formula	symmetry	system	method	remark	result	experimental value
B2 rhodium aluminide	Pm-3m	-	rev-vdW-DF2	-	mean atomic volume 13 Å^3/atom	-
NbW	Pm-3m	-	PBEsol	-	mass density 13.97 g/cm^3; mean NN distance 2.775 Å; mean separation ⟨d⟩ between niobium and its 8 closest neighbors 2.775 Å; mean separation ⟨d⟩ between tungsten and its 8 closest neighbors 2.775 Å	-
Ti3HfC4	Pm-3m	-	optB88-vdW	-	density of states within about 0.4 eV of the Fermi energy 0.157 states/eV per atom	-
dhcp La	P63/mmc	-	PBEsol	without LO-TO splitting	highest optical phonon frequency at Γ 74 cm^-1	-
WTiSi	P3m1	-	PBEsol	-	density of states within about 0.2 eV of the Fermi energy 0.581 states/eV per atom; Fermi-surface average of vF 2.192 10⁵ m/s; ħω_p (directional average) 2.242 eV; ωp (basal plane) 2.137 eV; intraband plasma energy for polarisation parallel to the c axis 2.438 eV; direction-averaged resistivity scaling figure of merit (ρ0λ) 29.18 10⁻¹⁶ Ω m²	-
LuYO3	P3m1	-	PET-OMAD-S (machine-learned potential)	-	elastic stiffness c11 222.8 GPa; elastic stiffness c12 130.5 GPa; elastic stiffness c13 125.9 GPa; elastic stiffness c33 202.3 GPa; elastic stiffness c44 -0.52 GPa	-
GaInN2	P-4m2	-	PET-MAD-S 1.6 (machine-learned potential)	-	mean atomic volume 13 Å^3/atom	-
MoNb	Pm-3m	-	PBEsol	-	Poisson's ratio (Hill) 0.335; polycrystalline P-wave velocity 6.024 km/s; shear sound speed (polycrystalline) 2.998 km/s; elastic Debye temperature θD 395.1 K	Nb0.5Mo0.5 (alloy, bcc, Im-3m): Debye temperature 380 K (calorimetric)
Al3PSb2	I-4m2	-	PBEsol	-	mean atomic volume 26 Å^3/atom	-
zinc blende mercury selenide	F-43m	under 4 GPa	PBE0	doubtful: the k-mesh, or the interpolation on it, may be too coarse	computed Eg (direct) 0.550 eV	HgSe (F-43m) at ambient pressure: band gap 0.0 eV (zero-gap material)
AgRhCu2	P3m1	-	PBE	-	formation energy 0.1 eV per atom	-
AlB2-type hafnium diboride	-	-	MS2	-	density of states within about 0.4 eV of the Fermi energy 0.092 states/eV per atom	-
CdZnS2	P-4m2	at 0.5 GPa	PET-MAD-S 1.6+D3(BJ) (machine-learned potential)	-	lattice thermal conductivity at room temperature, averaged over x, y and z 13.05 W/(m K); phonon thermal conductivity perpendicular to the c-axis at room temperature 14.05 W/(m K); κL along the c axis at room temperature 11.05 W/(m K); average κL at room temperature (isotopically pure) 13.95 W/(m K)	-
half-Heusler NiHfSi	-	-	GW (G0W0 from PBE)	-	computed energy band gap 1.3 eV	-
diamond-cubic germanium	-	under 1 GPa	r2SCAN	-	mean atomic volume 23 Å^3/atom	Ge (Fd-3m) at ambient pressure: volume 22.63 Å³/atom (298 K, diffraction)
AlInN2	P3m1	-	PBEsol	-	softest optical mode frequency at q = 0 (negative if unstable) 142.6 cm^-1; lattice thermal conductivity at room temperature, averaged over x, y and z 87.83 W/(m K); phonon thermal conductivity perpendicular to the c-axis at room temperature 95.32 W/(m K); κL along the c axis at room temperature 72.85 W/(m K); average κL at room temperature (isotopically pure) 88.74 W/(m K)	-
BeSO4 (beryllium sulfate)	I-4	-	LDA	-	mean atomic volume 11 Å^3/atom	volume 11.59 Å³/atom (diffraction)
β-cristobalite SiO2	I-42d	-	LDA	-	electron effective mass m* 0.55 m0	SiO2 (amorphous): electron mass 0.5 m_e (film, tunnelling effective mass, thermally grown thin oxide, Fowler-Nordheim tunnelling)
rock-salt NaBr	Fm-3m	-	WC	-	directional harmonic mean hole mass ⟨1/mh*⟩⁻¹ 0.965 m0	-
L10 CuAu	P4/mmm	-	PBE	-	mean atomic volume 15 Å^3/atom	volume 14.39 Å³/atom (diffraction)
zinc blende indium phosphide	F-43m	-0.75% equibiaxial strain in (111)	PBE	-	strain energy 1.499 meV per atom; mean biaxial stress (tension positive) -1.008 GPa	-
Ta	Im-3m	-	LDA	-	mean atomic volume 17 Å^3/atom	volume 18.01 Å³/atom (diffraction)
NbTiMo2	Cmmm	-	PET-OMAD-S (machine-learned potential)	without LO-TO splitting	highest optical phonon frequency at Γ 238 cm^-1	-
B1 magnesium sulfide	-	-	PBE+D3(BJ)	doubtful	directional harmonic mean hole mass ⟨1/mh*⟩⁻¹ 0.506 m0	-
lime (calcium oxide)	-	uniaxially strained by +1.6% along [111]	GLLB-SC	-	directional harmonic mean hole mass ⟨1/mh*⟩⁻¹ 0.959 m0	-
zinc blende boron phosphide	F-43m	-	rSCAN	-	computed energy band gap 1.4 eV	band gap 2.1 eV (zincblende, 300 K)
YGa2N3	I-4m2	-	PBEsol	-	static k value 13	-
Al (aluminum)	Fm-3m	under 12 GPa	PBEsol	-	cell parameter a 3.868 Å; mass density 3.098 g/cm^3; mean NN distance 2.735 Å; shortest Al nearest-neighbour distance 2.735 Å; maximum first-shell bond length around aluminum 2.735 Å; volume change -10.59 %	Al (Fm-3m) at ambient pressure: a = 4.05 Å (pure aluminum), density 2.699 g/cm³ (298 K, hard drawn)
HfGeN2	P-6m2	-	PET-OMAD-S (machine-learned potential)	without LO-TO splitting	highest optical phonon frequency at Γ 563 cm^-1	-
Al2PSb	R-3m	-	r2SCAN	-	mean atomic volume 20 Å^3/atom	-
Heusler InCu2Ti	-	-	PBEsol	-	formation energy -0.2 eV per atom	-
half-Heusler NiMgSb	-	-	LAK	-	computed energy band gap 0.0 eV	-